Simulation summary

DFT-PBEsol run on potassium phosphide (P63/mmc, No. 194) finished: C33 = 35.15 GPa, C44 = 5.47 GPa, Poisson's ratio (Hill) = 0.302, longitudinal wave velocity of the polycrystalline aggregate = 3.715 km s⁻¹, transverse elastic wave velocity in the polycrystal = 1.978 km s⁻¹, ΘD (elastic) = 202.6 K
PW91 run on WC-type tungsten mononitride, -2.25% (0001) biaxial strain, out-of-plane dimension fixed finished: electronic DOS in a window of about ±0.2 eV centered on the Fermi energy = 0.478 states/eV per atom, mean Fermi velocity ⟨vF⟩ = 7.533 10⁵ m/s
DFT (LDA) run on CaCu5-type YCo5, -0.5% equibiaxial strain in (0001) finished: total magnetic moment per atom = 1.09 μB/atom; vs experimental value: unstrained YCo5 (P6/mmm): saturation moment per atom 1.333 μB (4 K, saturation magnetisation)
DFT (LDA) run on wurtzite AlN (P63mc) finished: calculated band gap = 4.36 eV; vs experimental value: band gap 6.09 eV (wurtzite, single crystal, 10 K, spectroscopic ellipsometry and photoluminescence)
PET-OMAD-S (machine-learned potential) run on Sn2Si3CGe4 (R3m), +3% biaxial strain in the (0001) plane finished: volume per atom = 22.4 A^3/atom
DFT-PBE run on ordered Ga0.6Al0.4As (I-4m2, No. 119) (remark: without LO-TO splitting) finished: top zone-centre optical mode = 373 cm⁻¹
DFT-PBEsol run on GeSiN2O (P21), +0.75% biaxial strain in the (010) plane finished: low-frequency dielectric constant = 6.9
PW91 run on NaLiBa6N2 (P-6m2), +3% biaxial strain in the (0001) plane finished: electronic DOS in a window of about ±0.2 eV centered on the Fermi energy = 0.753 states/eV per atom
PBE+U run on Sr2Fe2Zn5F18 (P-1) finished: highest spin moment of any atom = 3.780 μ_B
DFT-PBEsol run on ordered Ge0.25Si0.75O2 (P3, No. 143) finished: calculated direct gap Eg,dir = 4.760 eV
DFT (LDA) run on InGa3S4 (P3m1), +1.5% uniaxial strain along [1-100] finished: volume per atom = 21.6 A^3/atom
DFT-PBEsol run on InAlPAs (Pmm2, No. 25), keeping the InGaPAs lattice finished: modulus of rigidity (Hill average) = 34.89 GPa, Hill-averaged Young's modulus = 89.88 GPa, Poisson's ratio (Hill) = 0.288, longitudinal wave velocity of the polycrystalline aggregate = 5.225 km s⁻¹, transverse elastic wave velocity in the polycrystal = 2.851 km s⁻¹
GLLB-SC run on tetragonal barium peroxide, uniaxially strained by -1% along [100] finished: hole effective mass (harmonic mean over directions) = 3.295 m₀
DFT-PBEsol run on La2NiScO6 (P4/mmm) (remark: doubtful) finished: total magnetic moment per atom = 0.02 μB/atom
DFT-PBEsol run on thallium gallium telluride (I4/mcm, No. 140), uniaxially strained by -1.5% along [001] finished: wavenumber of the lowest-lying optical phonon at the Brillouin zone centre (negative if imaginary) = 23.71 cm⁻¹
LAK run on Cs2NiO2 (I4/mmm, No. 139) finished: total magnetic moment per atom = 0.39 μB/atom
DFT-PBE run on Ga6AlSb2As5 (Cm, No. 8) finished: formation enthalpy = -0.29 eV atom⁻¹
DFT-PBEsol run on cadmium chloride, 2D sheet finished: calculated direct gap Eg,dir = 3.988 eV
rev-vdW-DF2 run on GeBiSbTe4 (R3m, No. 160) (remark: doubtful: it includes the strain energy of another functional's geometry) finished: formation enthalpy = -0.05 eV atom⁻¹
DFT-PBE run on Pt3Pb2TeS (R3m, No. 160), uniaxially strained by -0.5% along [0001] (remark: doubtful) finished: electronic DOS in a window of about ±0.2 eV centered on the Fermi energy = 0.270 states/eV per atom
DFT-r2SCAN run on Cd3HgS3Se (P3m1) (remark: doubtful: it includes the strain energy of another functional's geometry) finished: formation enthalpy = -0.66 eV atom⁻¹
PET-OMat-S (machine-learned potential) run on CaAuAs (P63/mmc) finished: wavenumber of the lowest-lying optical phonon at the Brillouin zone centre (negative if imaginary) = -27.08 cm⁻¹
DFT-PBEsol run on MgCdZn2O4 (Cm, No. 8) finished: volume per atom = 12.9 A^3/atom
DFT-r2SCAN run on Li2AgVO4 (Pmn21) finished: highest spin moment of any atom = 0.000 μ_B
DFT-r2SCAN run on Sc2Ge2Te5 (P3m1, No. 156), ordering with P3m1 symmetry, 36% of pairs unlike (remark: doubtful: it includes the strain energy of another functional's geometry) finished: formation enthalpy = -0.76 eV atom⁻¹
PBE0@PBE run on Hf2GeSiO8 (I-4), at 3 GPa finished: calculated direct gap Eg,dir = 7.550 eV
SevenNet-l3i5 (machine-learned potential) run on NdPt5 (P6/mmm, No. 191), uniaxially strained by -1% along [0001] finished: strain energy Es = 1.439 meV/atom, longitudinal stress in uniaxial tension (+) or compression (−) = -2.443 GPa
DFT-PBE run on Cd3ZnSSe3 (Cm), +1% biaxial strain in the (001) plane finished: electron effective mass = 0.07 m₀
revPBE run on MnFePdNi (P3m1, No. 156) finished: electronic DOS in a window of about ±0.2 eV centered on the Fermi energy = 1.248 states/eV per atom, mean Fermi velocity ⟨vF⟩ = 2.715 10⁵ m/s
CHGNet 0.3.0+D3(BJ) (machine-learned potential) run on tantala (Pmmn, No. 59), +2% equibiaxial strain in (100) finished: volume per atom = 14.3 A^3/atom; vs experimental value: unstrained Ta2O5 (Pmmm): volume 12.73 Å³/atom (diffraction)
DFT-PBE run on ordered Ga0.5Al0.5Sb (R3m, No. 160), +1.5% (0001) biaxial strain, out-of-plane dimension fixed finished: strain energy Es = 4.520 meV/atom, mean in-plane stress (negative in compression) = 1.608 GPa
DFT-PBEsol run on wurtzite cadmium selenide, uniaxially strained by +2% along [0001] finished: a-axis length = 4.269 Å, unit-cell edge length c = 7.152 Å, ρ = 5.631 g/cc, average nearest-neighbor distance ⟨dNN⟩ = 2.634 Å, minimum first-shell distance around Cd = 2.634 Å, largest Cd–ligand distance in the first coordination shell = 2.648 Å; vs experimental value: unstrained CdSe (cadmoselite, P63mc): density 5.6738 g/cm³ (X-ray density); unstrained CdSe (wurtzite, P63mc): a = 4.3, c = 7.01 Å (300 K)